| crystal | symmetry | functional | result | lab value |
|---|---|---|---|---|
| K2NaLiTe2 | P-4m2, #115 | DFT-PBEsol | Voigt–Reuss–Hill shear modulus 10.47 GPa; VRH-averaged elastic modulus E 26.71 GPa; single-crystal elastic constant C11 36.24 GPa; single-crystal elastic constant C12 8.85 GPa; single-crystal elastic constant C13 14.51 GPa | - |
| CaAg2SiSe2S2 | C2, #5 | DFT-PBEsol | Voigt–Reuss–Hill shear modulus 11.21 GPa; VRH-averaged elastic modulus E 31.00 GPa; ω_max(Γ) of the simulation cell 500.5 cm⁻¹; ΔE_mix vs. I222 CaAg2SiSe4 and I222 CaAg2SiS4 5.263 meV per atom; polycrystalline Poisson's ratio ν (Hill average) 0.383; longitudinal sound speed in the polycrystalline material 3.507 km s⁻¹ | - |
| BeO2 | Pa-3, #205 | DFT (LDA) | Voigt–Reuss–Hill shear modulus 184.7 GPa; VRH-averaged elastic modulus E 437.5 GPa; single-crystal elastic constant C11 400.1 GPa; single-crystal elastic constant C12 146.8 GPa; single-crystal elastic constant C44 237.8 GPa | - |
| Ba2SrO3 | Cmcm, #63 | MACE-MPA-0 (machine-learned potential) | Voigt–Reuss–Hill shear modulus 30.71 GPa; VRH-averaged elastic modulus E 79.99 GPa; ω_max(Γ) of the simulation cell 396.4 cm⁻¹; ΔE_mix vs. P63/mmc BaO and P63/mmc SrO 16.53 meV per atom; polycrystalline Poisson's ratio ν (Hill average) 0.302; longitudinal sound speed in the polycrystalline material 4.406 km s⁻¹ | - |
| BaCa2SeO6 | R-3 | PBE0 | Voigt–Reuss–Hill shear modulus 48.15 GPa; VRH-averaged elastic modulus E 125.2 GPa; single-crystal elastic constant C11 195.1 GPa; single-crystal elastic constant C12 79.10 GPa; single-crystal elastic constant C13 51.53 GPa; single-crystal elastic constant C33 187.6 GPa | - |
| Al4NP3 | Amm2, #38 | DFT-PBEsol | Voigt–Reuss–Hill shear modulus 49.98 GPa; VRH-averaged elastic modulus E 128.1 GPa; polycrystalline Poisson's ratio ν (Hill average) 0.281; empirical Vickers hardness estimate 7.547 GPa; longitudinal sound speed in the polycrystalline material 8.027 km s⁻¹; polycrystalline shear wave velocity 4.427 km s⁻¹ | - |
| AgZn2AlSe4 | I-42m, #121 | PET-MAD-S 1.6 (machine-learned potential) | Voigt–Reuss–Hill shear modulus 22.79 GPa; VRH-averaged elastic modulus E 60.45 GPa; single-crystal elastic constant C11 77.58 GPa; single-crystal elastic constant C12 48.51 GPa; single-crystal elastic constant C13 48.69 GPa; single-crystal elastic constant C33 75.24 GPa | - |
| Ir2Si3 | P-3m1 | PET-OMat-S (machine-learned potential) | Voigt–Reuss–Hill shear modulus 47.35 GPa; VRH-averaged elastic modulus E 130.8 GPa; single-crystal elastic constant C11 276.8 GPa; single-crystal elastic constant C12 165.0 GPa; single-crystal elastic constant C13 156.5 GPa; single-crystal elastic constant C33 193.1 GPa | - |
| BiSc2AlN4 | Pmmm, #47 | DFT-PBEsol | Voigt–Reuss–Hill shear modulus 105.9 GPa; VRH-averaged elastic modulus E 266.6 GPa; polycrystalline Poisson's ratio ν (Hill average) 0.259; longitudinal sound speed in the polycrystalline material 6.984 km s⁻¹; polycrystalline shear wave velocity 3.982 km s⁻¹; elastic Debye temperature θD 577.5 K | - |
| Na2SnZrTe4 | P2/m | DFT-PBEsol | Voigt–Reuss–Hill shear modulus 18.91 GPa; VRH-averaged elastic modulus E 47.31 GPa; polycrystalline Poisson's ratio ν (Hill average) 0.251; longitudinal sound speed in the polycrystalline material 3.257 km s⁻¹; polycrystalline shear wave velocity 1.878 km s⁻¹; elastic Debye temperature θD 200.6 K | - |
| BaSrAg2Sb2 | P-3m1, #164 | DFT-PBEsol | Voigt–Reuss–Hill shear modulus 29.83 GPa; VRH-averaged elastic modulus E 73.82 GPa; single-crystal elastic constant C11 113.3 GPa; single-crystal elastic constant C12 40.03 GPa; single-crystal elastic constant C13 25.04 GPa; single-crystal elastic constant C33 51.87 GPa | - |
| RbCs4F5 | C2/m, #12 | DFT-HSE06 | Voigt–Reuss–Hill shear modulus 10.67 GPa; VRH-averaged elastic modulus E 27.70 GPa; ω_max(Γ) of the simulation cell 200.7 cm⁻¹; polycrystalline Poisson's ratio ν (Hill average) 0.299; longitudinal sound speed in the polycrystalline material 2.908 km s⁻¹; polycrystalline shear wave velocity 1.558 km s⁻¹ | - |
| Sc3Ir3Rh3Al2Ga | Imm2, #44 | MACE-MPA-0 (machine-learned potential) | Voigt–Reuss–Hill shear modulus 80.93 GPa; VRH-averaged elastic modulus E 212.8 GPa; ω_max(Γ) of the simulation cell 323.6 cm⁻¹; ΔE_mix vs. F-43m ScIrRhGa and F-43m ScIrRhAl -0.734 meV per atom; polycrystalline Poisson's ratio ν (Hill average) 0.314; longitudinal sound speed in the polycrystalline material 5.357 km s⁻¹ | - |
| CsCl-type FeSi | - | PET-OMAD-S (machine-learned potential) | Voigt–Reuss–Hill shear modulus 125.2 GPa; VRH-averaged elastic modulus E 319.9 GPa; single-crystal elastic constant C11 383.3 GPa; single-crystal elastic constant C12 168.4 GPa; single-crystal elastic constant C44 138.6 GPa; polycrystalline Poisson's ratio ν (Hill average) 0.278 | FeSi (P213): shear modulus = 116.5 GPa (ultrasonic interferometry with synchrotron X-rays), Young's modulus = 310 GPa |
| InGa2N2As | Imm2, #44 | PET-OMAD-S (machine-learned potential) | Voigt–Reuss–Hill shear modulus 45.24 GPa; VRH-averaged elastic modulus E 119.8 GPa; polycrystalline Poisson's ratio ν (Hill average) 0.324; longitudinal sound speed in the polycrystalline material 5.221 km s⁻¹; polycrystalline shear wave velocity 2.666 km s⁻¹; elastic Debye temperature θD 356.4 K | - |
| CuIn2PS2 | I-4m2, #119 | PET-OMat-S (machine-learned potential) | Voigt–Reuss–Hill shear modulus 26.64 GPa; VRH-averaged elastic modulus E 69.94 GPa; single-crystal elastic constant C11 110.1 GPa; single-crystal elastic constant C12 31.07 GPa; single-crystal elastic constant C13 50.77 GPa; single-crystal elastic constant C33 76.63 GPa | - |
| BaSrMgMoO6 | F-43m, #216 | PET-MAD-S 1.6 (machine-learned potential) | Voigt–Reuss–Hill shear modulus 83.81 GPa; VRH-averaged elastic modulus E 207.5 GPa; single-crystal elastic constant C11 230.4 GPa; single-crystal elastic constant C12 82.90 GPa; single-crystal elastic constant C44 91.27 GPa; polycrystalline Poisson's ratio ν (Hill average) 0.238 | - |
| FeCo2In4 | I4/mmm, #139 | MACE-MPA-0 (machine-learned potential) | Voigt–Reuss–Hill shear modulus 44.33 GPa; VRH-averaged elastic modulus E 114.9 GPa; single-crystal elastic constant C11 129.9 GPa; single-crystal elastic constant C12 73.16 GPa; single-crystal elastic constant C13 75.06 GPa; single-crystal elastic constant C33 142.4 GPa | - |
| BaLaAg2Sn2 | P-3m1, #164 | MACE-MPA-0 (machine-learned potential) | Voigt–Reuss–Hill shear modulus 22.73 GPa; VRH-averaged elastic modulus E 56.71 GPa; single-crystal elastic constant C11 86.20 GPa; single-crystal elastic constant C12 26.63 GPa; single-crystal elastic constant C13 23.37 GPa; single-crystal elastic constant C33 40.86 GPa | - |
| Au7Cu | Fmmm, #69 | PET-OMAD-S (machine-learned potential) | Voigt–Reuss–Hill shear modulus 21.85 GPa; VRH-averaged elastic modulus E 62.72 GPa; polycrystalline Poisson's ratio ν (Hill average) 0.435; longitudinal sound speed in the polycrystalline material 3.230 km s⁻¹; polycrystalline shear wave velocity 1.092 km s⁻¹; elastic Debye temperature θD 145.7 K | - |
| NaSrAlF6 | P312, #149 | DFT-PBEsol | Voigt–Reuss–Hill shear modulus 28.08 GPa; VRH-averaged elastic modulus E 72.96 GPa; single-crystal elastic constant C11 100.7 GPa; single-crystal elastic constant C12 48.81 GPa; single-crystal elastic constant C13 43.85 GPa; single-crystal elastic constant C33 76.85 GPa | - |
| MgGa2Te4 | I-4, #82 | PET-OMat-S (machine-learned potential) | Voigt–Reuss–Hill shear modulus 15.34 GPa; VRH-averaged elastic modulus E 38.31 GPa; single-crystal elastic constant C11 37.71 GPa; single-crystal elastic constant C12 15.68 GPa; single-crystal elastic constant C13 20.73 GPa; single-crystal elastic constant C33 40.01 GPa | - |
| K3Na6AsP2 | Immm | PET-OMat-S (machine-learned potential) | Voigt–Reuss–Hill shear modulus 11.33 GPa; VRH-averaged elastic modulus E 28.81 GPa; ω_max(Γ) of the simulation cell 202.7 cm⁻¹; ΔE_mix vs. Fm-3m KNa2P and Fm-3m KNa2As 1.142 meV per atom; polycrystalline Poisson's ratio ν (Hill average) 0.272; longitudinal sound speed in the polycrystalline material 4.049 km s⁻¹ | - |
| InAlSe2 | Cc, #9 | PET-OMAD-S (machine-learned potential) | Voigt–Reuss–Hill shear modulus 14.50 GPa; VRH-averaged elastic modulus E 36.25 GPa; polycrystalline Poisson's ratio ν (Hill average) 0.250; longitudinal sound speed in the polycrystalline material 2.996 km s⁻¹; polycrystalline shear wave velocity 1.730 km s⁻¹; elastic Debye temperature θD 193.8 K | - |